## Sc5HfZn6 (space group Cmmm), (010) surface, 20.9 Å film
mBEEF results
near-Fermi-level density of states (DOS, window half-width ≈ 0.2 eV): 0.979 states/eV per atom

## Ta2V3Mo (space group R-3m)
r2SCAN-L results
near-Fermi-level density of states (DOS, window half-width ≈ 0.4 eV): 0.744 states/eV per atom

## Ta2WV3C6 (space group P-1), Ti_V center (site 2 of 2), 1-in-6 replacement
DFT-PBEsol results
lattice parameter a: 3.042 Å
lattice parameter b: 5.228 Å
cell length c: 8.017 Å
average distance from the dopant site to its 6 nearest neighbors: 2.137 Å
relative change in volume per atom: 0.965 %

## TaAu2 (space group Cmmm)
HSE12s results
cell volume per atom: 17 Å³/atom

## Y3CoTe (space group P2_1/m)
DFT (LDA) results
near-Fermi-level density of states (DOS, window half-width ≈ 0.2 eV): 0.758 states/eV per atom

## scheelite-type BaMoO4
DFT-r2SCAN results
theoretical largest energy gap near the Fermi level: 4.506 eV
theoretical highest occupied to lowest unoccupied eigenvalue gap: 4.506 eV
lab value: optical gap = 4.3 eV (scheelite, powder, solid-state synthesis at 900 C, crystallite size 154 nm, UV-Vis absorption)

## Na2Li2MgZnTe4 (space group Cm)
DFT-HSE06 results
calculated density: 4.010 g/cm³
average nearest-neighbour interatomic distance: 2.797 Å
lattice parameter a: 17.21 Å
lattice parameter b: 4.533 Å
cell length c: 7.870 Å
conventional unit-cell parameter β: 117.1 °

## HfTaSn2S8 (space group C2/m)
r2SCAN+SOC results
near-Fermi-level density of states (DOS, window half-width ≈ 0.4 eV): 0.222 states/eV per atom

## ordered Ga0.4Al0.6P (space group C2), (1 0 0) face, 4.3 Å thick film
TASK results
electron affinity χ: 4.2 eV

## TaMo3Ge4Si4 (space group Pm), As_Si center (next to 3 Ge, 3 Mo, 2 Si and 2 Ta), 1-in-8 replacement
DFT-r2SCAN results
substitution energy: 0.0 eV

## PbSn2Te3 (space group Immm)
DFT-HSE06 results
theoretical electronic band gap: 0.5 eV

## K2Na2ZnCd3Bi2Sb2 (space group Cm)
PET-OMat-S (machine-learned potential) results
bulk modulus: 19 GPa

## Ba2GaSnAs (space group P2_1/m), (1 0 0) face, 22.6 Å thick film
HSE12s+SOC results
theoretical electronic band gap: 0.2 eV

## Ta4W5 (space group I4/mmm), (101) surface, 9.1 Å film
DFT-HSE06 results
near-Fermi-level density of states (DOS, window half-width ≈ 0.2 eV): 0.638 states/eV per atom

## CuSbAs2 (space group I-42d)
DFT-r2SCAN results
lattice parameter a: 5.772 Å
cell length c: 11.63 Å

## Ir2Ni3Cu3Al8 (space group P4mm)
HISS results
near-Fermi-level density of states (DOS, window half-width ≈ 0.4 eV): 0.240 states/eV per atom

## zircon-type PrCrO4, (1 1 0) face, 10.2 Å thick film
DFT-PBEsol results
surface formation energy: 0.6 J m⁻²

## TaFePd14 (space group P4/mmm), Pt_Pd center (site 4 of 5), 1-in-28 replacement
r2SCAN+rVV10 results
near-Fermi-level density of states (DOS, window half-width ≈ 0.4 eV): 0.891 states/eV per atom
spin polarization near the Fermi level: -14.22 %
net spin magnetization integrated over the cell: 9.518 Bohr magnetons
maximum site-projected spin moment: 3.604 Bohr magnetons

## Pd2CuIn (space group I4/mmm), (100) surface, 4.1 Å film
optB88-vdW results
remark: doubtful
WF: 4.9 eV

## Ba2MoO4 (space group I4/mmm), neutral B_i center, cell size N_atoms = 35
DFT-r2SCAN results
maximum host-atom displacement Δr_max: 0.211 Å

## SrMg2I6 (space group C2/m), free-standing 2D crystal, 2 monolayers
HSE06+D3 results
theoretical electronic band gap: 4.5 eV

## Sb4Se4TeS (space group C2/m)
r2SCAN+D4 results
remark: doubtful: it includes the strain energy of another functional's geometry
E_f: -0.2 eV per atom

## GeSi7 (space group R3m), Sb substituting for Si (site 12 of 14), 1 in 42
DFT (LDA) results
theoretical largest energy gap near the Fermi level: 0.369 eV
theoretical highest occupied to lowest unoccupied eigenvalue gap: 0.000 eV

## Ba4MgIn (space group P4/mmm), (1 1 0) face, 6.0 Å thick film
DFT-r2SCAN results
average nearest-neighbour interatomic distance: 3.527 Å
slab thickness between the outermost nuclei: 3.231 Å
closest atom–atom distance: 3.479 Å

## BaAgI3 (space group C2/m), neutral v_Ba center, cell size N_atoms = 30
DFT-PBEsol results
mean radial displacement of the defect's first coordination shell (positive outward): 0.040 Å
maximum host-atom displacement Δr_max: 0.753 Å

## lonsdaleite (C)
DFT-PBEsol results
cell volume per atom: 6 Å³/atom
lab value: volume = 5.56 Å³/atom (diffraction)

## WMoGeSi3 (space group P4/mmm)
optPBE-vdW results
near-Fermi-level density of states (DOS, window half-width ≈ 0.4 eV): 0.155 states/eV per atom

## Cu2HfSe3 (space group P-1), Cl_Se center (next to 3 Cu and 3 Hf), 1-in-12 replacement
MS-B86bl results
remark: doubtful: it includes the strain energy of another functional's geometry
substitution energy: 1.1 eV

## AgFeS2O8 (space group C2/m), Ti_Fe center, 1-in-4 replacement
PBEsol+DMFT results
remark: not the ground state
max. long-lived d moment (PM state): 3.796 Bohr magnetons
largest instantaneous d-electron local moment: 3.823 Bohr magnetons

## SnZnS2 (space group Cm), free-standing 2D crystal, 2 monolayers
rev-vdW-DF2 results
theoretical smallest direct gap: 2.082 eV

## CsRb2Cr3Se6 (space group Cm)
r2SCAN+rVV10 results
E_f: -1.1 eV per atom

## Co4Ni (space group Immm), (0 0 1) face, 12.2 Å thick film
SevenNet-0 (machine-learned potential) results
surface formation energy: 2.2 J m⁻²